## hexagonal SiSn (P6$_{3}$mc, #186)
MACE-MPA-0 (machine-learned potential) results
remark: without LO-TO splitting
ω$_{max}$(Γ): 304 cm^-1

## tetragonal CuAgRbBr$_{4}$ (I-4m2, #119)
DFT-PBEsol results
mean atomic volume: 34.0 A^3/atom

## tetragonal PbZrO$_{3}$ (lead zirconate) (I4/m, #87)
DFT-r2SCAN results
m$_{e}$*: 0.43 m_e

## orthorhombic SnNbS$_{4}$ (Cmmm, #65)
DFT-PBEsol results
calculated bandgap energy: 0.00 eV

## tetragonal RhCoLiF$_{6}$ (P4$_{2}$nm, #102)
DFT-r2SCAN results
magnetic moment per atom: 0.33 μB/atom

## tetragonal PtHfS$_{4}$ (P-4m2, #115)
SevenNet-0 (machine-learned potential) results
mean atomic volume: 19.2 A^3/atom

## trigonal Al$_{3}$As$_{2}$Sb (P3m1, #156)
DFT-r2SCAN results
calculated bandgap energy: 0.80 eV

## trigonal Pt$_{3}$TeSe$_{5}$ (P31m, #157), uniaxial strain ∥ [11-20]: -1.5%
rev-vdW-DF2 results
mean atomic volume: 21.4 A^3/atom

## SrSnHf2O6 (P4/mmm), at 2 GPa
DFT-PBE results
calculated bandgap energy: 3.05 eV

## GeSi2 (P-3m1), -2% biaxial strain in the (0001) plane
HSE06@PBE results
calculated smallest valence-to-conduction band gap at the same k-point: 2.229 eV

## manganese orthotitanate spinel (Fd-3m, #227)
DFT-PBEsol results
remark: not the ground state
ΔE$_{f}$: -2.09 eV per atom
measured: Mn2TiO4 (tetragonal, P4122): formation enthalpy = -1750 kJ/mol (298 K)

## cubic ZnCd$_{3}$S$_{4}$ (P-43m, #215)
DFT (LDA) results
mean atomic volume: 22.6 A^3/atom

## tetragonal germanium dioxide, uniaxial strain ∥ [001]: -4.5%
GW (G0W0@PBE) results
calculated smallest valence-to-conduction band gap at the same k-point: 4.024 eV
measured: unstrained GeO2 (rutile, P42/mnm): band gap = 4.68 eV (10 K, optical absorption)

## tetragonal AlTlNi$_{2}$ (P4/mmm, #123)
MACE-MPA-0 (machine-learned potential) results
remark: without LO-TO splitting
ω$_{max}$(Γ): 234 cm^-1

## Y3AlO6 (Cm), +2.4% biaxial strain in the (001) plane, other dimensions held
HSE06@PBE results
calculated bandgap energy: 5.28 eV

## rhombohedral Sr$_{2}$NF (strontium nitride fluoride) (R-3m, #166)
DFT-PBEsol results
m$_{e}$*: 0.31 m_e